Calculated properties

According to vdW-DF2, the chromium manganese arsenide CrMnAs (space group P4/nmm, No. 129) (remark: doubtful) has a magnetic moment per atom of 0.51 Bohr magnetons per atom.
According to HSE, the lanthanum iron silicide LaFe2Si (space group P63/mmc, No. 194) (remark: doubtful: the cell isn't fully relaxed) has a magnetic moment per atom of 1.25 Bohr magnetons per atom.
At the r²SCAN level, the titanium iron nitride TiFeN (space group P4/nmm, No. 129) (90° spiral magnetic order) shows a magnetic moment per atom of 0.00 Bohr magnetons per atom.
According to GGA-PBEsol, the gadolinium cobalt lead silicide GdCoPbSi2 (space group Aem2, No. 39) (at 7.5 GPa) has a magnetic moment per atom of 1.37 Bohr magnetons per atom.
According to GGA-PBEsol, the Ru-Cu-Co compound RuCuCo (space group Pmm2, No. 25) has a magnetic moment per atom of 0.49 Bohr magnetons per atom.
According to optPBE-vdW, perovskite strontium ferrate(IV) ((111)-plane biaxial strain: +2%, cell clamped out of plane) has a magnetic moment per atom of 0.69 Bohr magnetons per atom. In the lab, unstrained SrFeO3 (Pm-3m) shows a saturation moment per atom of 0.7 μB (in a saturating field, 4 K, pulsed-field magnetization along [111]).
According to BEEF-vdW, the zirconium manganese germanide ZrMnGe (space group I4/mmm, No. 139) (+0.75% [001] uniaxial strain) has a magnetic moment per atom of 0.67 Bohr magnetons per atom.
According to HSE, Rb2MnFeC6N6 (space group Fm-3m, No. 225) (+0.5% [111] uniaxial strain) has a magnetic moment per atom of 0.06 Bohr magnetons per atom.
At the r²SCAN level, the titanium cobalt germanide TiCoGe (space group P-62m, No. 189) (at 2.5 GPa) shows a magnetic moment per atom of 0.17 Bohr magnetons per atom.
According to vdW-DF2, the Fe-Co-Ni compound Fe3Co4Ni5 (space group P4/mmm, No. 123) has a magnetic moment per atom of 1.44 Bohr magnetons per atom.
According to rVV10, AlB2-type chromium diboride (space group P6/mmm, No. 191) (-1% [0001] uniaxial strain) has a magnetic moment per atom of 0.00 Bohr magnetons per atom.
According to r²SCAN, the titanium tantalum vanadium carbide Ti2TaV3C4 (space group P-3m1, No. 164) (at 12 GPa) has a magnetic moment per atom of 0.23 Bohr magnetons per atom.
At the GGA-PBEsol level, the cobalt germanide Co8Ge (space group I4/mmm, No. 139) shows a magnetic moment per atom of 1.25 Bohr magnetons per atom.
According to GGA-PBEsol, Ru2CoSi (space group F-43m) has a magnetic moment per atom of 0.57 Bohr magnetons per atom.
At the HSE level, Cr2Se2ClI (space group Pmm2, No. 25) ((001)-plane biaxial strain: +3%, cell clamped out of plane) shows a magnetic moment per atom of 1.00 Bohr magnetons per atom.
According to optPBE-vdW, the Mn-Fe-Co-Ni compound MnFeCoNi (space group R3m, No. 160) has a magnetic moment per atom of 0.82 Bohr magnetons per atom. In experiments on MnFeCoNi (fcc, Fm-3m), the saturation moment per atom is 0.19 μB (as-cast, not at 0 K).
According to GGA-PBEsol, Pb2FeTaO6 (space group Pmm2) (+1% uniaxial strain along [001]) (remark: not the ground state) has a magnetic moment per atom of 0.40 Bohr magnetons per atom.
According to GGA-PBEsol, the Mn-Cr compound Mn8Cr (space group I4/mmm, No. 139) has a magnetic moment per atom of 0.56 Bohr magnetons per atom.
According to DFT-LDA, the iron gallium germanide Fe4Ga3Ge (space group P4/mmm, No. 123) has a magnetic moment per atom of 0.16 Bohr magnetons per atom.
At the AM05 level, the uranium cobalt silicide UCo5Si3 (space group P4/mmm, No. 123) (+2.25% isotropic strain within the (001) plane) shows a magnetic moment per atom of 0.62 Bohr magnetons per atom.
At the r²SCAN level, PdCoPt2 (space group P4/mmm) shows a magnetic moment per atom of 0.86 Bohr magnetons per atom.
According to r²SCAN, the Co-Pt-Cu compound Co2PtCu (space group P4mm, No. 99) has a magnetic moment per atom of 1.02 Bohr magnetons per atom.
At the GGA-PBEsol level, the Fe-Pt-Pd-Ni compound Fe5Pt2PdNi2 (space group P4/mmm, No. 123) (+1.2% isotropic strain within the (100) plane) shows a magnetic moment per atom of 1.61 Bohr magnetons per atom.
According to r2SCAN+D3(BJ), the vanadium tin selenide VSn2Se6 (space group C2/m, No. 12) (remark: doubtful: the k-mesh, or the interpolation on it, may be too coarse) has a magnetic moment per atom of 0.13 Bohr magnetons per atom.
According to MVS, the Co-Pd-Zn compound CoPd2Zn (space group P4mm, No. 99) ((001)-plane biaxial strain: +1.5%, cell clamped out of plane) has a magnetic moment per atom of 0.51 Bohr magnetons per atom.
According to HISS, the U-Au compound UAu2 (space group P6/mmm, No. 191) (remark: not the ground state; doubtful: it relaxed to a cell whose proportions differ from the given one's by over 8%) has a magnetic moment per atom of 0.77 Bohr magnetons per atom.
According to DFT-LDA, Fe2Ni (space group P-3m1) (-3% biaxial strain in the (11-20) plane) has a magnetic moment per atom of 1.66 Bohr magnetons per atom.
According to GGA-PBEsol, the strontium manganese tungsten oxide Sr2MnWO6 (space group P21/c, No. 14) (+0.8% isotropic strain within the (100) plane) (remark: not the ground state) has a magnetic moment per atom of 0.50 Bohr magnetons per atom.
At the DFT-LDA level, MgRh4CoGa2 (space group P4/mmm) (+3.6% shear strain between [001] and [110]) shows a magnetic moment per atom of 0.38 Bohr magnetons per atom.
According to r²SCAN, PbFe4As10O22 (space group P-1) (+0.5% biaxial strain in the (001) plane) (remark: not the ground state) has a magnetic moment per atom of 0.54 Bohr magnetons per atom.
According to GGA-PBEsol, Gd3O2F4 (space group I4/mmm, No. 139) has a magnetic moment per atom of 2.26 Bohr magnetons per atom.
At the GGA-PBEsol level, the Fe-Co-Ni compound Fe5CoNi (space group R3m, No. 160) (+4.5% isotropic strain within the (10-10) plane) (remark: doubtful: the cells may be in different spin or electronic states, so their differences needn't come from the stated change) shows a magnetic moment per atom of 1.23 Bohr magnetons per atom.